First-principles data

Within PBEsol, ZrCoGe2 in P4/nmm, No. 129 is found to have a density of states within about 0.2 eV of the Fermi level of 0.534 states/eV per atom, a shear modulus (Hill average) of 86.52 GPa, a Young's modulus (Hill average) of 215.3 GPa, an elastic constant C11 of 239.9 GPa, an elastic constant C12 of 97.78 GPa and an elastic constant C13 of 101.5 GPa.
Ca2CuN2 in I4/mmm was studied in PBEsol+SOC, where its density of states within about 0.2 eV of the Fermi level equals 0.679 states/eV per atom.
Within HSE12s, LuNi4Al in F-43m, No. 216 is found to have a density of states within about 0.2 eV of the Fermi level of 0.536 states/eV per atom.
Within HISS, CuInSn in P63mc, No. 186 (on the lattice of AuInSn) is found to have a density of states within about 0.2 eV of the Fermi level of 0.398 states/eV per atom.
Cu2Sn in Fm-3m, No. 225 was studied in SCAN, where its density of states within about 0.2 eV of the Fermi level equals 0.373 states/eV per atom and its mean Fermi velocity equals 11.38 10⁵ m/s.
Within MS-B86bl, PdPtAgGa in I4/mmm, No. 139 (+2% biaxial strain in the (001) plane) is found to have a density of states within about 0.2 eV of the Fermi level of 0.300 states/eV per atom.
Within PBEsol, Ga3AsBi2 in P3m1 (on the lattice of Ga3AsSb2) is found to have a density of states within about 0.2 eV of the Fermi level of 0.102 states/eV per atom.
Within r²SCAN, NiO2F in C2221, No. 20 is found to have a density of states within about 0.2 eV of the Fermi level of 0.513 states/eV per atom.
NbRhCo4 in F-43m was studied in LDA (VWN), where its density of states within about 0.2 eV of the Fermi level equals 1.734 states/eV per atom, its spin polarisation near the Fermi level equals -55.87 % and its largest spin moment on one atom equals 1.225 μB.
Within BEEF-vdW, AuInSn in P2/m is found to have a density of states within about 0.2 eV of the Fermi level of 0.410 states/eV per atom.
ZrMoSe2Te2 in P-6m2 was studied in rVV10+SOC, where its density of states within about 0.2 eV of the Fermi level equals 0.597 states/eV per atom.
titanium(IV) sulfide in I41/amd, No. 141 was studied in r²SCAN, where its density of states within about 0.2 eV of the Fermi level equals 0.101 states/eV per atom.
Hf4RhZn in P4/mmm was studied in WC, where its density of states within about 0.2 eV of the Fermi level equals 0.621 states/eV per atom.
In experiments on unstrained FeB (Pnma), the ordered moment is 1.1 μB (for Fe, 4 K, magnetisation). Within mBEEF, iron monoboride in Cmcm, No. 63 (+1.2% biaxial strain in the (001) plane) is found to have a density of states within about 0.2 eV of the Fermi level of 0.503 states/eV per atom, a mean Fermi velocity of 3.652 10⁵ m/s, a spin polarisation near the Fermi level of -51.34 %, a largest spin moment on one atom of 1.981 μB, an energy relative to the unstrained cell of 3.642 meV/atom and a mean in-plane stress, positive in tension of 5.967 GPa.
CoAuSn in I4/mmm, No. 139 was studied in AM05, where its density of states within about 0.2 eV of the Fermi level equals 0.829 states/eV per atom.
Within MS1, ReGa in P213, No. 198 is found to have a density of states within about 0.2 eV of the Fermi level of 0.787 states/eV per atom.
Within TM, NbTi2Ru in P4/mmm, No. 123 is found to have a density of states within about 0.2 eV of the Fermi level of 0.882 states/eV per atom and a mean Fermi velocity of 3.894 10⁵ m/s.
Mg3Ir2RhGa3 in P-62m, No. 189 was studied in SG4, where its density of states within about 0.2 eV of the Fermi level equals 0.375 states/eV per atom.
FePbF6 in Fm-3m, No. 225 was studied in HSE06, where its density of states within about 0.2 eV of the Fermi level equals 0.025 states/eV per atom, its spin polarisation near the Fermi level equals -72.73 % and its largest spin moment on one atom equals 4.242 μB.
TaV2N in C2/m, No. 12 was studied in r2SCAN+rVV10, where its density of states within about 0.2 eV of the Fermi level equals 0.501 states/eV per atom and its mean Fermi velocity equals 3.491 10⁵ m/s.
Within optB88-vdW, ordered HgGaS1.5Te0.5 in P3m1, No. 156 (at 1 GPa) is found to have a density of states within about 0.2 eV of the Fermi level of 0.541 states/eV per atom.
Within r²SCAN, BaMgZn2 in Fm-3m, No. 225 is found to have a density of states within about 0.2 eV of the Fermi level of 0.672 states/eV per atom, a mean Fermi velocity of 4.173 10⁵ m/s, a Drude plasma energy (mean over directions) of 3.698 eV and a resistivity times mean free path, ρλ (mean over directions) of 18.87 10⁻¹⁶ Ω m².
MgYAg2Si2 in P-3m1, No. 164 was studied in LDA, where its density of states within about 0.2 eV of the Fermi level equals 0.309 states/eV per atom.
Within WC, BaLaZr2O5 in P4/mmm, No. 123 (on the lattice of BaLaTi2O5) is found to have a density of states within about 0.2 eV of the Fermi level of 0.202 states/eV per atom.
Within r²SCAN, TaIr2Cu in I4/mmm (-0.8% biaxial strain in the (001) plane) is found to have a density of states within about 0.2 eV of the Fermi level of 0.496 states/eV per atom, a mean Fermi velocity of 5.714 10⁵ m/s, an energy relative to the unstrained cell of 1.365 meV/atom and a mean in-plane stress, positive in tension of -1.801 GPa.
Ru2CuAl in P4mm, No. 99 was studied in LDA (VWN), where its density of states within about 0.2 eV of the Fermi level equals 0.610 states/eV per atom and its mean Fermi velocity equals 2.316 10⁵ m/s.
Within r2SCAN+rVV10, MoPtS2Te2 in P3m1 is found to have a density of states within about 0.2 eV of the Fermi level of 0.493 states/eV per atom, a spin polarisation near the Fermi level of 61.49 % and a largest spin moment on one atom of 2.003 μB.
Within AM05, Pd2AsTe in P-6m2, No. 187 is found to have a density of states within about 0.2 eV of the Fermi level of 0.512 states/eV per atom and a mean Fermi velocity of 5.714 10⁵ m/s.
SrIr2In2 in I4/mmm, No. 139 was studied in BLYP, where its density of states within about 0.2 eV of the Fermi level equals 0.482 states/eV per atom.
Within PBEsol, TaZrMo2P4 in Pmm2, No. 25 is found to have a density of states within about 0.2 eV of the Fermi level of 0.355 states/eV per atom, a shear modulus (Hill average) of 124.6 GPa, a Young's modulus (Hill average) of 309.6 GPa, a Poisson's ratio (Hill average) of 0.243, a longitudinal speed of sound in a polycrystal of 6.791 km/s and a transverse speed of sound in a polycrystal of 3.959 km/s.
CaAg2Ge2 in I4/mmm, No. 139 (+1% uniaxial strain along [110]) was studied in LDA, where its density of states within about 0.2 eV of the Fermi level equals 0.299 states/eV per atom.
Within vdW-DF3-opt2, GaSi5 in P-3m1, No. 164 is found to have a density of states within about 0.2 eV of the Fermi level of 0.472 states/eV per atom.